PBEsol run on A15 SnTa3, uniaxial [111] strain of -1.5%, laterally clamped finished: calculated bandgap = 0.0 eV; vs experimental value: unstrained SnTa3 (A15, Pm-3n): band gap 0 eV (a metal, no gap)
HSE06 run on As2In2KORb (Cm), shear strain of +1.5% between the [010] and [100] directions finished: calculated minimum vertical band gap = 1.460 eV, energy difference ΔE with respect to the unstrained lattice = 0.368 meV per atom, shear stress = 0.289 GPa
PBEsol run on PbSi2CGe2 (Imm2), on the lattice of SnSi2CGe2 finished: calculated bandgap = 0.0 eV
PET-OMAD-S (machine-learned potential) run on NbSiP (P4/nmm), +4.5% shear strain between [001] and [110] finished: energy difference ΔE with respect to the unstrained lattice = 8.076 meV per atom, shear stress = 3.833 GPa
PBEsol run on S2SeTeZn4 (I-4) finished: orientationally averaged electronic relative permittivity εr,∞ = 7.265, long-wavelength refractive index n∞ averaged over polarisation directions = 2.695, birefringence (ne − no) = 0.018
PBEsol run on FrTl2TaO4 (I-42m) finished: directionally averaged hole effective mass (harmonic mean) = 0.754 m0
MS-PBEl run on IrMo2Rh (Cmmm) finished: density of states within about 0.2 eV of the Fermi energy = 0.514 states/eV per atom, mean magnitude of the group velocity on the Fermi surface = 6.526 10⁵ m/s
revTPSS run on AgSc2Zr2 (I4/mmm) finished: density of states within about 0.2 eV of the Fermi energy = 1.245 states/eV per atom
r2SCAN run on CSi (P3m1), uniaxial strain ∥ [11-20]: -1.5% finished: average volume per atom = 10 Å3/atom; vs experimental value: unstrained CSi (R3m): volume 10.35 Å³/atom (diffraction)
AM05 run on Ge2LaNiZn (I-4m2) finished: calculated bandgap = 0.0 eV
AM05 run on Sr3ZnO4 (Cmmm) finished: calculated minimum vertical band gap = 1.985 eV
PBEsol run on Bi2CaO6Sr (R3), -1.5% isotropic strain within the (10-10) plane finished: calculated minimum vertical band gap = 2.225 eV